Computed values

Compound & Space group & System & Method & Remark & Result & experiment \\
\hline
cubic SnCd$_{2}$O$_{4}$ & Fd-3m, No. 227 & - & DFT (PBE) & doubtful: it includes the strain energy of another functional's geometry & formation enthalpy -1.30 eV atom⁻¹ & - \\
tetragonal Mo$_{2}$La$_{3}$N$_{3}$O$_{4}$ & I-4m2, No. 119 & - & DFT (PBEsol) & - & calculated band-gap energy 0.00 eV & - \\
orthorhombic PtCo$_{3}$Fe$_{4}$ & Cmmm, No. 65 & under uniaxial strain of +2% in the [010] direction & DFT (PBEsol) & - & net spin moment 2.05 Bohr magnetons per atom & - \\
NbO2 & I41/a & - & AM05 & doubtful: the gap is so narrow that the bands may be crossed or inverted & calculated band-gap energy 0.14 eV & NbO2 (distorted rutile, body-centred tetragonal, I41/a): band gap 0.88 eV (film, resistance versus temperature) \\
monoclinic FeCl$_{2}$ & C2/m, No. 12 & - & rVV10 & not the ground state & D$_{calc}$ 3.296 g/cm^3; mean distance to the closest neighbouring atom 2.477 angstrom; unit-cell parameter a 6.316 angstrom; length of lattice vector b 3.510 angstrom; c-axis length 6.144 angstrom; β (conventional cell) 110.3 deg & FeCl2 (lawrencite, R-3m): density 3.22 g/cm³ (X-ray cell) \\
trigonal ZnCdS$_{2}$ & P3m1, No. 156 & +4.5% biaxial strain parallel to (0001) & Stillinger-Weber (force field) & - & strain energy 40.83 meV atom⁻¹; average in-plane stress (tensile positive) 6.266 GPa & - \\
cobalt blue (Al$_{2}$CoO$_{4}$) & - & cell parameters taken from CoNi$_{2}$O$_{4}$ & DFT (PBEsol) & - & net spin moment 0.43 Bohr magnetons per atom & - \\
monoclinic GaIn$_{2}$N$_{3}$ & Cm, No. 8 & -1% biaxial strain parallel to (010) & PET-MAD-S 1.6 (machine-learned potential) & - & volume per atom 13.9 Å3/atom & - \\
monoclinic AlGaInN$_{3}$ & Cm, No. 8 & - & HSE06@PBE & - & calculated band-gap energy 2.22 eV & - \\
monoclinic Hg$_{3}$Cd$_{2}$ZnS$_{3}$Te$_{3}$ & Cm, No. 8 & -0.5% biaxial strain parallel to (001) & DFT (LDA) & - & volume per atom 27.7 Å3/atom & - \\
zinc-blende InSb & F-43m & +2% biaxial strain in the (111) plane, other dimensions held & DFT (PBE) & - & strain energy 7.732 meV atom⁻¹; average in-plane stress (tensile positive) 1.628 GPa & - \\
hexagonal AlZr$_{3}$C$_{2}$ & P6$_{3}$/mmc, No. 194 & cell parameters taken from Ta$_{3}$AlC$_{2}$ & DFT (PBEsol) & - & density of states within about 0.4 eV of the Fermi energy 0.411 states/eV per atom & - \\
cubic NiPtSi & F-43m, No. 216 & - & DFT (PBE) & - & formation enthalpy -0.18 eV atom⁻¹ & - \\
tetragonal TaAs & I4$_{1}$md, No. 109 & - & DFT (PBEsol) & - & Hill-averaged shear modulus G$_{H}$ 95.86 GPa; Young's modulus (Voigt–Reuss–Hill average) 246.4 GPa; second-order elastic constant C$_{11}$ 305.0 GPa; second-order elastic constant C$_{12}$ 170.4 GPa; second-order elastic constant C$_{13}$ 133.7 GPa; second-order elastic constant C$_{33}$ 253.9 GPa & - \\
tetragonal Fe$_{2}$BaP$_{2}$ & I4/mmm, No. 139 & under 10 GPa pressure & DFT (r2SCAN) & - & density of states within about 0.2 eV of the Fermi energy 0.465 states/eV per atom & - \\
CdAg & Pm-3m & on the lattice of MgAg & DFT (PBE) & - & calculated band-gap energy 0.00 eV & unstrained CdAg (Pm-3m): band gap 0 eV (metallic, no gap) \\
orthorhombic Al$_{3}$YLa$_{2}$O$_{9}$ & Cmmm, No. 65 & (001) biaxial strain, ε$_{∥}$ = +3%, ε$_{⊥}$ = 0 & DFT (PBE) & doubtful & reciprocal of the direction-averaged inverse hole effective mass 0.891 m₀ & - \\
hexagonal Nb$_{3}$Ta$_{2}$N$_{5}$ & P-6m2, No. 187 & - & DFT (PBEsol) & - & formation enthalpy -1.37 eV atom⁻¹ & - \\
GeSi2C2Sn & P3m1 & - & SevenNet-0 (machine-learned potential) & - & Hill-averaged shear modulus G$_{H}$ 45.56 GPa; Young's modulus (Voigt–Reuss–Hill average) 119.5 GPa; second-order elastic constant C$_{11}$ 179.3 GPa; second-order elastic constant C$_{12}$ 90.68 GPa; second-order elastic constant C$_{13}$ 56.23 GPa; second-order elastic constant C$_{33}$ 187.9 GPa & - \\
monoclinic Ni$_{2}$Co$_{2}$GeSi$_{3}$ & Pm, No. 6 & - & PW91 & - & volume per atom 12.5 Å3/atom & - \\
Li2GeTeO6 & R3 & +2% biaxial strain in the (0001) plane & GW (G₀W₀@PBE) & - & calculated band-gap energy 3.21 eV & unstrained Li2GeTeO6 (R3): band gap 4.65 eV (powder, diffuse reflectance) \\
tetragonal Rh$_{2}$FeMn & P4/mmm, No. 123 & - & DFT (r2SCAN) & - & net spin moment 0.00 Bohr magnetons per atom & - \\
tetragonal ZnLaSb$_{2}$ & P4/nmm, No. 129 & - & DFT (r2SCAN) & - & density of states within about 0.2 eV of the Fermi energy 0.376 states/eV per atom & - \\
orthorhombic Ni$_{3}$Ca$_{2}$O$_{5}$ & Immm, No. 71 & - & DFT (PBE) & doubtful & density of states within about 0.2 eV of the Fermi energy 0.390 states/eV per atom & - \\
trigonal AlGa$_{5}$In$_{2}$P$_{8}$ & P3m1, No. 156 & - & PET-OMAD-S (machine-learned potential) & - & formation enthalpy -0.34 eV atom⁻¹ & - \\
hexagonal MoWTe$_{4}$ & P-6m2, No. 187 & -0.75% biaxial strain parallel to (0001) & GLLB-SC & - & electron effective mass m* 0.45 m₀ & - \\
GeS & - & sheet, +1% biaxial strain in its plane & MS2 & - & strain energy 0.911 meV atom⁻¹; mean in-plane stress (σ$_{xx}$ + σ$_{yy}$)/2 (negative in compression) 0.491 N/m & - \\
tetragonal Al$_{2}$Ga$_{2}$NSb$_{3}$ & P-4m2, No. 115 & - & DFT (PBEsol) & - & formation enthalpy 0.11 eV atom⁻¹ & - \\
TiSnSe4 & - & sheet, +0.75% biaxial strain in its plane & DFT (PBEsol) & - & density of states within about 0.2 eV of the Fermi energy 0.207 states/eV per atom; strain energy 0.953 meV atom⁻¹; mean in-plane stress (σ$_{xx}$ + σ$_{yy}$)/2 (negative in compression) 0.553 N/m & - \\
monoclinic TiHfS$_{4}$ & P2/m, No. 10 & - & PBE+D3(BJ) & doubtful: the gap is so narrow that the bands may be crossed or inverted & calculated E$_{g}$^dir 0.305 eV & - \\
BaSr2Sn3O9 & P4/mmm & +0.8% uniaxial strain along [110] & DFT (PBEsol) & - & strain energy 0.556 meV atom⁻¹; longitudinal stress in uniaxial tension (+) or compression (−) 1.820 GPa & - \\
NaCl-type SnSb & - & under uniaxial strain of -1% in the [001] direction & DFT (r2SCAN) & - & D$_{calc}$ 6.953 g/cm^3; mean distance to the closest neighbouring atom 3.039 angstrom; shortest Sb nearest-neighbour distance 3.039 angstrom; largest Sb–ligand distance in the first coordination shell 3.074 angstrom; mean transverse normal strain 0.141 % & unstrained SnSb (B1, Fm-3m): density 6.94 g/cm³ \\